Calculated properties

| Formula | Symmetry | Case | Method | Remark | Mean atomic volume [A^3/atom] | measured |
|---|---|---|---|---|---|---|
| Pt<sub>2</sub>CuZn | Pmm2 | - | SevenNet-0 (machine-learned potential) | - | 14.6 | - |
| Sc<sub>2</sub>PtAg | P4/mmm | - | HSE06 | - | 19.0 | - |
| VNb<sub>3</sub> | P4/mmm | - | MS2 | - | 16.9 | - |
| AgTaSe<sub>3</sub> | Cmcm | - | HSE06 | - | 21.4 | - |
| RbBrF2 | R-3m | - | mBEEF | - | 27.4 | - |
| Al<sub>2</sub>Ga<sub>2</sub>NAs<sub>3</sub> | Pmm2 | - | PBEsol | - | 19.1 | - |
| CuGaI<sub>4</sub> | I-4 | - | N12 | doubtful: it relaxed to a cell whose proportions differ from the given one's by over 8% | 41.0 | volume 35.91 Å³/atom (diffraction) |
| Hg<sub>2</sub>CdTe<sub>3</sub> | Imm2 | - | r2SCAN | - | 35.4 | - |
| HgZn<sub>3</sub>Te<sub>4</sub> | R3m | - | LDA | - | 28.9 | - |
| TiIrRhIn | I-4m2 | - | vdW-DF3-opt2 | - | 15.6 | - |
| MgCd2HgS4 | P3m1 | - | r2SCAN+D3(BJ) | - | 24.5 | - |
| Ca<sub>2</sub>HfZrSb<sub>4</sub> | P2/m | - | r2SCAN | - | 28.1 | - |
| YAg | Pm-3m | - | PBEsol | - | 23.0 | volume 23.70 Å³/atom (diffraction) |
| MgSe | P4<sub>2</sub>/mnm | (100)-plane biaxial strain: +1.6% | GAM | - | 28.8 | - |
| Y<sub>6</sub>C<sub>2</sub>NO<sub>3</sub> | C2/m | pressure: 6 GPa | r2SCAN+SOC | - | 14.4 | - |
| Sr<sub>2</sub>CaPbTe<sub>4</sub> | P2/m | +1.5% strain applied along the [001] axis | r2SCAN | - | 36.1 | - |